Calculations on Pb3SnTe4 (Cmmm) with r2SCAN+rVV10 yield a net spin moment of 0.00 μB per atom.

Calculations on CuGd3O6 (P-1) with HSE06 yield a net spin moment of 0.00 μB per atom.

Calculations on Fe15GaGe4 (R-3m) with r²SCAN yield a formation energy of -0.02 eV atom⁻¹.

With r2SCAN+rVV10, we obtain for the (130) surface of Cd2S3Zn (Imm2) a γ_surf of 0.77 J/m^2.

Calculations on CCoEr (P42/mmc) with PBEsol (remark: 4f moments left out; the magnetic order is undecided) yield a largest atomic magnetic moment of 0.33 Bohr magnetons, a saturation magnetic polarisation J_s of 0.10 T, a magnitude of the spin polarization at the Fermi level of 35 % and an energy advantage of parallel spin alignment over the best alternative arrangement of 1 meV per magnetic atom.

With r²SCAN, we obtain for Nd2OPb (P4/nmm) (remark: without scattering by electrons; metallic, and in good metals electrons carry most of the heat; the lattice part leaves out scattering by electrons, so may be too high) a r2SCAN phonon thermal conductivity in the a direction at room temperature from Boltzmann transport theory of 10.99 W m-1 K-1, a κ_ph(300 K) parallel to b from the Peierls–Boltzmann equation at the r²SCAN level of 10.99 W m-1 K-1, a lattice thermal conductivity along [001] at room temperature obtained by solving the BTE with r2SCAN force constants of 4.01 W m-1 K-1, a direction-averaged phonon thermal conductivity of the isotopically pure crystal at room temperature from the Boltzmann transport equation with r2SCAN of 8.95 W m-1 K-1 and a phonon thermal conductivity κ_ph in the direction where it is highest, from the Boltzmann equation with r2SCAN at room temperature of 10.99 W m-1 K-1.

With DD-r2SCANH with spin-orbit coupling, we obtain for SrSi6N8 (Imm2) a calculated band gap of 5.38 eV. In the lab, it shows a band gap of 3.6 eV (powder, diffuse reflectance edge).

Calculations on C2SiTi4 (Cmcm) with r²SCAN yield a theoretical density of 4.55 g/cm^3, an E_hull (compound itself excluded from the hull) of 47 meV/atom, a cohesive energy E_c of 6.40 eV atom⁻¹ and a total density of states (TDOS) at E_F of 0.43 per eV per atom.

Calculations on orthorhombic CaGeO3 perovskite with r²SCAN yield an optical dielectric constant calculated with r2SCAN of 4.08.

With r²SCAN, we obtain for V4Ga2N (I41/amd) a shear elastic modulus of 90 GPa and an elastic modulus (E) of 226 GPa.

With HSE06+D3, we obtain for ilmenite NaO3Sb (R-3) a calculated band gap of 4.96 eV. Measurements on it find a band gap of 3.6 eV (ilmenite).

Calculations on La2PtZn (Fm-3m) with r²SCAN yield a volume of 25.3 Å3/atom.

Calculations on the (010) surface of CuGaSTe (Cc) with r2SCAN+rVV10 yield an ionization potential (IP) of 5.21 eV.

With Boltzmann equation in the hybrid HSE06+D3, we obtain for GeInTe3 (P-31m) (remark: relaxed again to a c axis 8% shorter than its try's) a max/min LTC anisotropy at room temperature (DFT-HSE06 + BTE) of 2.21, a coherence (tunnelling) conductivity normalised to total κ_L at room temperature (HSE06 + BTE) of 7.26 %, a mean ratio of phonon linewidth to phonon frequency at room temperature from the Boltzmann equation with HSE06 force constants of 3.03 %, a lowest principal lattice thermal conductivity κ_lat at room temperature with the HSE06 hybrid functional of 0.90 W m-1 K-1 and a HSE06-BTE ⟨κ_l⟩ at room temperature of 1.64 W m-1 K-1. In the lab, GeInTe3 (R-3) shows a thermal conductivity of 0.78 W/(m K) (polycrystal, 295 K, laser flash with Dulong-Petit heat capacity).

Calculations on ordered Mg0.5Cd0.5Te (R3m) with r2SCAN+rVV10 yield a calculated band gap of 1.85 eV.

Calculations on BaBi3Fe3O12Ti (R3) with r2SCAN+U yield a volume of 12.7 Å3/atom.

With r²SCAN, we obtain for Nb2VRu5B2 (P4/mbm) a formation energy of -0.55 eV atom⁻¹.

Calculations on I3La4Sn2 (P-3m1) with anisotropic Eliashberg theory in r2SCAN yield a superconducting transition temperature from anisotropic Eliashberg theory with the r2SCAN functional of 0.0 K.

With Boltzmann equation in r2SCAN, with Ba's mass set to 40.1, we obtain for BaMn2As2 (P-3m1) (temperature: 300, mass of: Ba, mass: 40.1) (remark: without scattering by spins) a b-axis lattice thermal conductivity at room temperature (BTE, r2SCAN) with the atomic mass of one element changed of 7.80 W m-1 K-1 and a c-axis lattice thermal conductivity at room temperature from the Boltzmann transport equation in r2SCAN with the atomic mass of one element altered of 5.60 W m-1 K-1.

With HSE06, we obtain for chalcopyrite As2SiZn an electron complexity factor (HSE06) of 1.9, a smallest principal electron effective mass (HSE06) of 0.29 m₀, a HSE06 electron effective mass along the heaviest direction of 0.58 m₀, a minimum same-k energy spacing from the lowest conduction band to the next near the conduction band minimum in HSE06 of 0.17 eV, an assured electron complexity factor (HSE06) of 1.3 and an assured HSE06 electron DOS effective mass of 0.43 m₀.

Calculations on CdCu3O4 (Pm-3n) with r2SCAN+U yield a net spin moment of 0.00 μB per atom.

Calculations on ZrTiInN (P-3m1) with Boltzmann equation in r2SCAN (remark: without scattering by electrons; metallic, and in good metals electrons carry most of the heat; the lattice part leaves out scattering by electrons, so may be too high) yield a κ_L,max/κ_L,min (r2SCAN, 300 K) of 2.74, a smallest principal value of the lattice thermal conductivity tensor at room temperature calculated with the r²SCAN functional of 6.45 W m-1 K-1 and a lattice thermal conductivity (κ_xx + κ_yy + κ_zz)/3 at room temperature (r2SCAN, BTE) of 13.93 W m-1 K-1.

With r2SCAN+U, we obtain for CuO10P2Ti2 (P21/c) a B_0 of 99 GPa.

With r2SCAN+rVV10, we obtain for Ba5Bi2O2 (Ima2) a calculated band gap of 1.27 eV.